Simulation summary

Within MACE-MPA-0+D3(BJ) (machine-learned potential), ordered Hg<sub>0.5</sub>Zn<sub>0.5</sub>Se in P6<sub>3</sub>mc, hexagonal is found to have an average volume per atom of 26.0 Å³ per atom.
TaTiHfN<sub>3</sub> in P3m1, trigonal was studied in PET-OMAD-S (machine-learned potential), where its average volume per atom equals 10.4 Å³ per atom.
Within r2SCAN, InAlSc<sub>4</sub>N<sub>6</sub> in C2, monoclinic is found to have an average volume per atom of 11.1 Å³ per atom.
Ta2W3Ge2Si8 in Fmm2 (+3% biaxial strain in the (001) plane) was studied in MACE-MPA-0 (machine-learned potential), where its average volume per atom equals 14.8 Å³ per atom.
Pd<sub>2</sub>LaAs<sub>2</sub> in I4/mmm, tetragonal (-2% isotropic strain within the (001) plane) was studied in LDA, where its average volume per atom equals 18.3 Å³ per atom.
Hg3P2 in Pn-3m was studied in PBEsol, where its average volume per atom equals 24.3 Å³ per atom.
Within PBEsol, ordered Cd<sub>0.5</sub>Hg<sub>0.5</sub>Se in P-4m2, tetragonal is found to have an average volume per atom of 28.6 Å³ per atom.
NiFe<sub>2</sub> in I4/mmm, tetragonal (under an applied pressure of 4.5 GPa) was studied in PBE, where its average volume per atom equals 11.2 Å³ per atom.
Within PBE, CuLaAsCl in R3m, rhombohedral is found to have an average volume per atom of 34.1 Å³ per atom.
Zr5Al2C3 in R-3m was studied in PBEsol, where its average volume per atom equals 16.2 Å³ per atom.
NaMnP in P4/nmm (-0.5% biaxial strain in the (100) plane) was studied in PBEsol, where its average volume per atom equals 16.0 Å³ per atom.
InZr<sub>2</sub>B in P6<sub>3</sub>/mmc, hexagonal was studied in r2SCAN, where its average volume per atom equals 19.8 Å³ per atom.
rhombohedral antimony was studied in PBE, where its average volume per atom equals 31.8 Å³ per atom. Experimentally, it has a volume of 29.99 Å³/atom (78 K, diffraction).
ordered Mg<sub>0.5</sub>Hg<sub>0.5</sub>S in R3m, rhombohedral (+1.5% isotropic strain within the (0001) plane) was studied in PBEsol, where its average volume per atom equals 24.3 Å³ per atom.
AlCuF<sub>4</sub> in Cmmm, orthorhombic (under an applied pressure of 2 GPa) was studied in PBE+D3(BJ), where its average volume per atom equals 11.6 Å³ per atom.
Within PBEsol, Nb (niobium) is found to have an average volume per atom of 17.7 Å³ per atom. As measured, it has a volume of 18.56 Å³/atom (diffraction).